With DFT-LDA, we obtain for Cs4PF (space group Pmn2_1, No. 31) (+4.5% equibiaxial strain in (001), other strain components zero) a calculated Eg of 0.00 eV.
Calculations on HfSSe (space group P3m1, No. 156) with GW (G0W0 from PBEsol) yield a calculated Eg of 1.28 eV.
With DFT (PBEsol), we obtain for anatase TiO2 ((110)-plane biaxial strain: -1%) a calculated Eg of 2.03 eV. Experimentally, unstrained TiO2 (anatase, I41/amd) has a band gap of 3.2 eV (bulk).
With LAK, we obtain for ordered Sn0.5Ge0.5 (space group Pmma, No. 51) ([100] axis strained uniaxially by -1.6%) a calculated Eg of 0.00 eV.
With hybrid DFT (HSE06), we obtain for Ba2Au2CS (space group P-6m2, No. 187) a calculated Eg of 0.00 eV.
Calculations on HfSiO4 (space group Fmmm) with DFT-LDA yield a calculated Eg of 4.49 eV. When HfSiO4 (amorphous) is measured, the band gap is 6.0 eV.
Calculations on Re3S4Cl (space group P-1, No. 2) ((001)-plane biaxial strain: -3%) with PBE0@PBE yield a calculated Eg of 2.26 eV.
Calculations on PbWO5 (space group Amm2) (on the lattice of GeWO5) with hybrid DFT (HSE06) yield a calculated Eg of 1.22 eV.
Calculations on Hf5S6Se2Te2 (space group Cm, No. 8) (+2% axial strain along [100] at fixed cross-section) with PBE+D3(BJ) yield a calculated Eg of 0.00 eV.
Calculations on K2RbBiCl6 (space group Fm-3m, No. 225) with DFT (PBEsol) yield a calculated Eg of 3.81 eV.
With HSE06@PBE, we obtain for Sr2CaMoO6 (space group Fm-3m, No. 225) a calculated Eg of 3.92 eV. When Sr2CaMoO6 (P21/c) is measured, the band gap is 2.7 eV (powder, diffuse reflectance).
Calculations on YScAl2N4 (space group Pmm2, No. 25) with hybrid DFT (HSE06) yield a calculated Eg of 1.83 eV.
Calculations on CaCl2-type CaBr2 (space group Pnnm) (-2.4% biaxial strain in the (100) plane) with vdW-DF-cx yield a calculated Eg of 4.39 eV.
Calculations on Sr3Tc2O8 (space group R-3m, No. 166) (cell parameters taken from Sr3Mn2O8) with HSE03 yield a calculated Eg of 0.00 eV.
Calculations on ordered Ge0.5Si0.5O2 (space group C222_1, No. 20) ([001] axis strained uniaxially by +2%) with HSE06@PBE yield a calculated Eg of 6.32 eV.
With DFT (PBEsol), we obtain for HfWO4 (space group Cmmm, No. 65) ([001] axis strained uniaxially by -3%) a calculated Eg of 0.00 eV.